DFT results

crystal; space group; system; experiment; functional; remark; result
HoPt; No. 62; -; -; r²SCAN; -; bulk modulus 117 GPa
La2SnO (010) surface; No. 15; -; -; r²SCAN; -; work function 3.5 eV
Ag2GaO4 (112) surface; No. 141; -; -; r²SCAN; perhaps lowered by a distortion; surface energy 0.6 J/m²
GdW3(N3)24 (01-11) surface; No. 143; -; -; r2SCAN+rVV10; perhaps lowered by a distortion; surface energy 0.1 J/m²
Mg2CdS3; No. 36; carriers: holes; -; HSE06 with spin-orbit coupling where it matters, at 300 K; -; density-of-states mass of the holes in HSE06 1.93 mₑ
YSiO (10-14) surface; No. 166; -; -; r²SCAN; -; adsorption energy of whole NH3 in r2SCAN -0.98 eV
double perovskite strontium nickel molybdate (101) surface; No. 87; -; -; r2SCAN+U; -; adsorption energy of CO on a metal or metalloid ion -0.65 eV
CsLaCo2Ni2Ge4; P-4m2; -; -; r²SCAN; -; "density 6.37 g/cm³; energy above competing phases 105 meV/atom; cohesive energy 4.22 eV/atom; states at Fermi level 0.54 per eV per atom"
La2(O2)3; R-3c; -; -; HSE06; -; "computed least direct gap 5.71 eV; computed band gap with spin-orbit coupling 5.67 eV"
CaTaN2; R-3m; -; formation enthalpy = -643.7 kJ/mol (powder, high-temperature oxide melt drop solution calorimetry); r2SCAN+rVV10; -; formation energy -1.5 eV per atom
CuMgSi2O6; No. 14; -; -; r²SCAN; -; "shear modulus 64 GPa; Young's modulus 160 GPa"
Ge2O3; No. 167; -; -; r²SCAN; -; net magnetic moment 0.0 μB per atom
Pb2Te3 (001) surface; No. 15; -; -; r2SCAN+rVV10; -; surface energy 0.4 J/m²
Sc3CoPt2; No. 65; -; -; r²SCAN; -; net magnetic moment 0.2 μB per atom
Hg2Ta2O7; Fd-3m; -; band gap = 1.8 eV; DD-RSH-CAM with spin-orbit coupling; -; computed band gap 2.7 eV
K2Li2CuGaSe4; Ibam; -; -; HSE06; -; "computed least direct gap 2.65 eV; computed band gap with spin-orbit coupling 2.59 eV; density 3.78 g/cm³; energy above competing phases 4 meV/atom"